With DFT (PBEsol), we obtain for anhydrite (CaSO4) in Cmcm (-2.4% biaxial strain in the (001) plane) a lattice constant a of 6.826 Å, a lattice constant b of 6.035 Å, a lattice constant c of 7.058 Å, a density of 3.110 g/cm³, a mean distance to the nearest neighbour of 1.628 Å and a shortest distance from Ca to its first shell of neighbours of 2.362 Å. In the lab, CaSO4 (Cmcm) shows a = 6.996, b = 6.238, c = 6.991 Å (diffraction, on the paper's own axes). In the lab, unstrained CaSO4 (anhydrite, Cmcm) shows a density of 2.9 g/cm³ (given as specific gravity).

With PBE+rVV10L, we obtain for SnCd2Te3 in I4/mmm (constrained to the SnGe2Te3 lattice) a calculated band gap of 0.00 eV.

Calculations on chalcopyrite CuGaSe2 ((001)-plane biaxial strain: +0.8%) with PET-OMAD-S (machine-learned potential) (remark: without LO-TO splitting) yield a highest zone-center phonon of 236 cm-1. Experimentally, unstrained CuGaSe2 (chalcopyrite, I-42d) has a highest zone-centre phonon of 273 cm⁻¹ (single crystal, E mode, Raman).

Calculations on Cu3SbS4 in I-43m with hybrid DFT (HSE06) yield a calculated band gap of 1.36 eV. In experiments on Cu3SbS4 (famatinite, I-42m), the band gap is 0.74 eV (298 K).

Calculations on TaW in Cmmm (-3% uniaxial strain along [010]) with MACE-MPA-0 (machine-learned potential) yield a volume of 16.9 Å³/atom.

With hybrid DFT (HSE06), we obtain for BaSrTi2O6 in Imm2 a calculated smallest direct gap of 3.587 eV. Experimentally, BaSrTi2O6 (alloy, Pm-3m) has a smallest direct gap of 3.96 eV (film, optical transmittance).

Calculations on In5Ga3Te3Se5 in Cm (-1% [010] uniaxial strain) with PBE+D3(BJ) yield a lattice constant a of 34.02 Å, a lattice constant b of 4.008 Å, a lattice constant c of 7.058 Å, a density of 5.495 g/cm³, a mean distance to the nearest neighbour of 2.612 Å and a shortest distance from Te to its first shell of neighbours of 2.663 Å.

With DFT (r2SCAN), we obtain for LaCeRu2Sn2 in P-6m2 (remark: doubtful: it includes the strain energy of another functional's geometry) a formation energy of -0.42 eV/atom.